Cs2AgVS4 (Fddd) by HSEsol → calculated energy gap 2.42 eV
1T-TiSe2 by revTPSS, Reuss's bound, as under hydrostatic pressure → incompressibility 19 GPa
orthorhombic Al2W3O12 by hybrid DFT (HSE06) → calculated energy gap 6.19 eV
chalcopyrite ZnSnP2 (I-42d, tetragonal) by PBE0 → calculated energy gap 2.32 eV [lab value: band gap = 1.45 eV (chalcopyrite)]
Ti3AlC2 MAX phase by LAK → incompressibility 169 GPa [lab value: bulk modulus = 165 GPa (295 K)]
KH3Se2O6 (Pbcn, orthorhombic), geometry: r2SCAN-rVV10 by TASK → calculated energy gap 5.82 eV [lab value: optical gap = 4.9 eV (single crystal, 298 K, approximate value, optical absorption edge)]
Ni2SiO4 (Fd-3m, cubic) by r²SCANh → μ_spin(Ni) 1.70 Bohr magnetons [lab value: Ni2SiO4 (Pnma): ordered moment = 2.03 μB (for Ni, 2 K, neutron powder diffraction)]
fluorite-type CoSi2 by optB86b-vdW → unit-cell edge length a 5.345 Å [lab value: a = 5.376 Å (fluorite type)]
filled skutterudite CeRu4P12 by optB86b-vdW → μ_spin(Ce) 0.00 Bohr magnetons
NiWO4 (P2/c) by HSEsol → calculated energy gap 3.91 eV [lab value: optical gap = 3.0 eV (from a Tauc plot that assumes an indirect gap, at room temperature, by optical absorption, on a platelet of compacted powder)]
LiZnN (F-43m, cubic), based on the r2SCAN crystal structure by r²SCANh → calculated energy gap 1.75 eV [lab value: band gap = 1.98 eV (photoacoustic spectroscopy)]
Cs2CO3 (P2_1/c, monoclinic) by hybrid DFT (HSE06) → calculated energy gap 4.88 eV
La3Se4 (I-43d) by revPBE+D3 → formation energy -2.09 eV/atom [lab value: formation enthalpy = -1340 kJ/mol, or -1.984 eV/atom (298 K)]
alpha-Mn2SiO4 by DFT (r2SCAN) → G (polycrystalline average) 51.1 GPa, effective isotropic Poisson ratio 0.325, C11 162 GPa, C12 92.2 GPa, C13 87.2 GPa, C33 254 GPa [lab value: shear modulus = 54 GPa (olivine, single crystal, 298 K, isotropic average), Poisson's ratio = 0.314 (olivine, single crystal, 298 K, Hill average of single-crystal constants, resonance)]
alpha-Fe2O3 (R-3c, rhombohedral) by revPBE → incompressibility 163 GPa [lab value: bulk modulus = 225 GPa (hematite (corundum), 298 K, isothermal, K' fixed at 4)]
Y2Fe14B (P4_2/mnm, tetragonal) by RPBE → formation energy -0.12 eV/atom
K2Si2O5 (Cc, monoclinic) by BEEF-vdW, with its ensemble's spread → formation energy -2.54 eV/atom [lab value: formation enthalpy = -2508.7 kJ/mol, or -2.889 eV/atom (monoclinic, 298 K)]
alpha-AgGaO2 (R-3m) by DFT (r2SCAN) → unit-cell edge length a 2.989 Å, unit-cell edge length c 18.633 Å [lab value: a = 2.989, c = 18.523 Å (3-layer polytype, powder XRD)]
MnSiO3 (P2_1/c, monoclinic) by rVV10 → C33 233 GPa, C44 51.4 GPa, C66 38.2 GPa
B1 ZrC by revPBE+D3 → formation energy -0.95 eV/atom [lab value: formation enthalpy = -44.1 kcal/mol (298 K)]
calcite CaCO3 by PBEsol, Reuss's bound, as under hydrostatic pressure → incompressibility 77 GPa [lab value: bulk modulus = 74.68 GPa (calcite, 298 K, adiabatic, Hill average from measured single-crystal stiffnesses, ultrasonic pulse)]
zinc-blende GaP (F-43m) by HSEsol → G (polycrystalline average) 58.6 GPa, E (polycrystalline average) 145 GPa, effective isotropic Poisson ratio 0.239, C11 148 GPa, C12 65.2 GPa, C13 65.2 GPa [lab value: shear modulus = 55.3 GPa (isotropic average of measured elastic constants), Young's modulus = 142 GPa, Poisson's ratio = 0.31 (single crystal), C11 = 141.2 GPa (cubic ZnS structure), C12 = 62.5 GPa (cubic, single crystal)]
Eu (Im-3m) by AM05 → G (polycrystalline average) 10.0 GPa, E (polycrystalline average) 24.7 GPa, effective isotropic Poisson ratio 0.237, C11 20.2 GPa, C12 13.4 GPa, C13 13.4 GPa [lab value: Eu (bcc, Im-3m): shear modulus = 7.9 GPa (300 K), Young's modulus = 18.2 GPa (298 K), Poisson's ratio = 0.152]
forsterite (Mg2SiO4) by rev-vdW-DF2 → volume per atom 10.5 Å^3/atom [lab value: volume = 10.37 Å³/atom (diffraction)]
zincochromite (ZnCr2O4) by HSEsol → high-frequency dielectric constant 4.42
cubic Nb3Sn by DFT (PBEsol) → volume per atom 18.2 Å^3/atom [lab value: volume = 18.33 Å³/atom (diffraction)]
CuCrO2 (R-3m) by HSE06+D3 (remark: in its own antiferromagnetic order) → net magnetization 0.00 μB/atom
marcasite-type OsP2 by hybrid DFT (HSE06) → formation energy -0.69 eV/atom [lab value: formation enthalpy = -31.5 kcal/mol (298 K)]
Li2B4O7 (I4_1cd, tetragonal) by B3LYP → incompressibility 44 GPa
Co2Al5 (P6_3/mmc, hexagonal) by HSEsol → μ_spin(Co) 0.00 Bohr magnetons
NaSc(SeO3)2 (Pnma, orthorhombic) by HSE06+D3 → unit-cell edge length a 12.594 Å, cell length b 5.454 Å, unit-cell edge length c 8.067 Å [lab value: a = 12.807, b = 5.465, c = 8.141 Å (298 K, diffraction, on the paper's own axes)]
chalcopyrite ZnGeAs2 by r²SCAN+D3 → volume per atom 22.2 Å^3/atom [lab value: volume = 22.40 Å³/atom (diffraction)]